Computed values

orthorhombic MnPtNi6 (space group Pmm2, #25) was studied in PET-OMat-S (machine-learned potential), where its G_Hill equals 72.13 GPa and its Young's modulus E in the Hill approximation equals 190.6 GPa.
Ga6P3As2Sb (space group P3m1) was studied in PBE, where its cell volume per atom equals 23.2 Å3/atom.
Within MACE-MPA-0 (machine-learned potential), FeCoSn2 (space group P6/mmm) (remark: without LO-TO splitting) is found to have a highest-frequency Γ mode without LO–TO splitting of 233 1/cm.
cubic rubidium hexaiodoplatinate was studied in SevenNet-l3i5 (machine-learned potential), where its cell volume per atom equals 42.7 Å3/atom. Experiment gives it a volume of 39.20 Å³/atom (diffraction).
A sheet of ordered WS1.5Se0.5 was studied in TPSS (remark: doubtful), where its conduction band minimum below the vacuum level equals 3.48 eV.
Ga2AlAs3 (space group Imm2) was studied in GLLB-SC, where its hole conductivity effective mass (directional harmonic mean) equals 0.169 m₀.
Within PBE, tetragonal LaLuGa2O6 (space group P4/mmm, #123) (remark: without LO-TO splitting) is found to have a highest-frequency Γ mode without LO–TO splitting of 768 1/cm.
Au (space group Fm-3m) (at 4 GPa) was studied in PBEsol, where its near-Fermi-level density of states (DOS, window half-width ≈ 0.2 eV) equals 0.280 states/eV per atom, its average electron speed at the Fermi level equals 13.45 10⁵ m/s and its melting temperature T_m equals 1301 K. In experiments on Au (Fm-3m) at ambient pressure, the melting point is 1060 °C (rounded to nearest 10 C).
monoclinic KBiZr2O6 (space group C2/m, #12) was studied in PBE, where its calculated lowest direct band-gap energy E_dir equals 3.170 eV.
MgZnSi2O6 (space group R3) (-3.6% uniaxial strain along [11-20]) was studied in r2SCAN, where its cell volume per atom equals 8.7 Å3/atom.
orthorhombic HfZr2Ni3 (space group Amm2, #38) (+2.4% uniaxial strain along [100]) was studied in PET-OMat-S (machine-learned potential), where its elastic strain energy equals 3.050 meV atom⁻¹ and its longitudinal stress in uniaxial tension (+) or compression (−) equals 2.500 GPa.
Within PBE, rhombohedral YAlO3 (yttrium orthoaluminate) (space group R-3c, #167) is found to have a cell volume per atom of 10.4 Å3/atom. Experimentally, YAlO3 (P63/mmc) has a volume of 12.34 Å³/atom (diffraction).
monoclinic Zn6MoWN8 (space group Pm, #6) (+1% biaxial strain in the (010) plane) was studied in MACE-MPA-0 (machine-learned potential), where its cell volume per atom equals 12.7 Å3/atom.
Ti4AlGeC2 (space group P-6m2) was studied in PBE, where its near-Fermi-level density of states (DOS, window half-width ≈ 0.2 eV) equals 0.396 states/eV per atom.
hexagonal TiAl (titanium aluminide) (space group P-6m2, #187) was studied in MACE-MPA-0 (machine-learned potential), where its cell volume per atom equals 16.5 Å3/atom.
Within revPBE, monoclinic PdNi3 (space group C2/m, #12) (+2.4% uniaxial strain along [001]) is found to have a net magnetization of 0.60 μB/atom. In the lab, unstrained Ni0.75Pd0.25 (alloy, Fm-3m) shows a saturation moment per atom of 0.59 μB.
Within r2SCAN, FeB-type hafnium monosilicide (+1% uniaxial strain along [100]) is found to have a length of lattice vector a of 6.930 Å, a lattice parameter b of 3.755 Å, a c-axis lattice parameter of 5.213 Å, a crystal density of 10.12 g/cm3, an average nearest-neighbor distance of 2.572 Å and a shortest Hf nearest-neighbour distance of 2.697 Å. As measured, HfSi (Pnma) has a = 6.889, b = 3.772, c = 5.223 Å (diffraction, on the paper's own axes). As measured, unstrained HfSi (FeB type, Pnma) has a density of 10.27 g/cm³.
cubic LiIrGa2 (space group Fm-3m, #225) was studied in PBEsol, where its near-Fermi-level density of states (DOS, window half-width ≈ 0.2 eV) equals 0.387 states/eV per atom and its average electron speed at the Fermi level equals 8.150 10⁵ m/s.
tetragonal Pd3Ni3Mn2N2 (space group P4mm, #99) (+0.8% uniaxial strain along [001]) was studied in SevenNet-l3i5 (machine-learned potential), where its cell volume per atom equals 12.5 Å3/atom.
Within LAK, monoclinic W2MoGe3Si3 (space group Cm, #8) (remark: doubtful: it includes the strain energy of another functional's geometry) is found to have a formation energy from the elements of -0.04 eV/atom.
cubic Hg2AuBi (space group F-43m, #216) was studied in PBE, where its formation energy from the elements equals 0.16 eV/atom.
Within PET-OMat-S (machine-learned potential), trigonal AgInSn2 (space group P-3m1, #164) is found to have a formation energy from the elements of 0.06 eV/atom.
trigonal Sn3N4 (tin nitride) (space group P31c, #159) was studied in PBEsol, where its calculated lowest direct band-gap energy E_dir equals 0.326 eV. Measurements on Sn3N4 (Fd-3m) find a band gap of 1.6 eV (powder, soft X-ray absorption and emission spectroscopy).
trigonal ordered ZrS1.5Se0.5 (space group P3m1, #156) was studied in LDA (remark: doubtful: the gap is so narrow that the bands may be inverted), where its electron effective mass m* equals 0.52 m₀.